DFT results

[r²SCAN] Cd₄HgSeTe₄ in I4̄, #82, uniaxial [110] strain of +1.2%: volume = 34 Å³/atom
[r²SCANh] Li₂NbSbO₆ in R3̄, #148, cell parameters taken from Li₂NbBiO₆: theoretical band gap = 3.9 eV
[HISS] Zr2NbC3 in I4/mmm: density of states within about 0.2 eV of the Fermi level = 0.183 states/eV per atom
[r²SCAN] AlB₄N₅ in Imm2, #44: lattice constant a = 2.657 Å, lattice constant b = 13.40 Å, lattice constant c = 3.770 Å, density = 3.470 g/cm³, mean distance to the nearest neighbour = 1.593 Å, shortest distance from Al to its first shell of neighbours = 1.783 Å
[HSE] ordered In₀.₂Ga₀.₈N in I4̄m2, #119: theoretical smallest direct gap = 2.171 eV, hole mass (harmonic mean over directions) = 0.400 m_e; vs lab value: In0.2Ga0.8N (alloy, P63mc): band gap = 2.4 eV (film, 298 K, n-type, corrected for Fermi energy using interpolated electron mass, resonant Raman scattering)
[r²SCAN+D3(BJ)] zinc-blende GaP in F-43m: volume = 20 Å³/atom; vs lab value: volume = 20.24 Å³/atom (diffraction)
[HISS] NaH3N3C3O3Cl in R3m: theoretical band gap = 7.1 eV
[r²SCAN] Y₂Al in I4/mcm, #140, cell parameters taken from Y₂Ga: mean distance to the nearest neighbour = 3.094 Å, mean distance from the Al site to its 10 nearest neighbours = 3.115 Å